Simulation summary

formula & space group & system & functional & calculated VBM–CBM gap [eV] & measured \\
\hline
monoclinic Hg$_{5}$SeTe$_{4}$ & Cm & (010) face, 6.8 Å slab & PBEsol+D3 & 1.02 & - \\
orthorhombic CuSn$_{2}$ & Pnma & (001) face, 5.9 Å slab & HISS+SOC & 0.00 & - \\
monoclinic Mg$_{2}$N$_{3}$Nb & C2/c & - & DD-r2SCANH & 2.60 & - \\
LiAs & P21/c & (100) surface, 10.2 Å film & PBEsol & 0.65 & - \\
AgSi2Bi3 & Cc & - & HSE06 & 0.00 & - \\
Al$_{2}$O$_{7}$Si$_{2}$ & - & (010)-oriented film, ~12 Å thick, indexed on the ordered crystal's axes, outermost Al replaced by Sc & HSE06 & 5.43 & - \\
orthorhombic SiSn & Fmmm & (001) face, 11.0 Å slab, dangling bonds saturated with H & HSE12s & 0.44 & - \\
monoclinic Mg$_{2}$O$_{8}$V$_{3}$ & C2/m & (100) face, 9.8 Å slab & HISS & 3.29 & - \\
triclinic Cs$_{3}$Li$_{4}$O$_{8}$RbSi$_{2}$ & P1 & - & r2SCAN & 4.85 & - \\
Au3CuIn & P21/c & (110) surface, 8.7 Å film & vdW-DF3-opt2 & 0.00 & - \\
rhombohedral strontium orthovanadate & R$\bar{3}$m & - & DD-r2SCANH & 6.55 & band gap 3.45 eV (powder, 295 K, UV-visible diffuse reflectance) \\
tetragonal Cu$_{4}$Ni$_{4}$Pt & I4/mmm & - & HSE03 & 0.00 & - \\
orthorhombic AgCsMgS$_{2}$ & Cmme & - & HSE06 & 3.43 & - \\
orthorhombic ISY & Pmmn & 2D slab, 2-layer-thick film & HSE06+D3 & 3.74 & - \\
antifluorite dipotassium polonide & - & (111) face, 9.6 Å slab & HSE12 & 2.53 & - \\
monoclinic Cd$_{5}$S$_{4}$SeTeZn & Pm & - & PBEsol+D3(BJ) & 0.25 & - \\
orthorhombic C$_{2}$CoPu & Amm2 & - & HSE06 & 0.00 & - \\
orthorhombic O$_{3}$VZn & Pnma & (100) face, 5.1 Å slab & HSE06 & 2.67 & - \\
monoclinic BiSb$_{2}$ScSe$_{6}$ & Cm & 2D slab, 1 monolayer & HSE06+D3 & 1.36 & - \\
orthorhombic Ge$_{6}$Mo$_{2}$W & Immm & - & HSEsol & 0.00 & - \\
rhombohedral IrKS$_{2}$ & R3m & (11$\bar{2}$0) face, 12.9 Å slab & PBEsol & 0.38 & - \\
Ru2PtNiAl4 & R-3m & (11-20) surface, 8.4 Å film & HSE03 & 0.00 & - \\
triclinic Al$_{4}$GaInP$_{6}$ & P1 & - & GW (G₀W₀@r2SCAN) & 2.49 & - \\
hexagonal AuCaSb & P6$_{3}$mc & (10$\bar{1}$0) face, 16.1 Å slab & PBEsol & 0.00 & - \\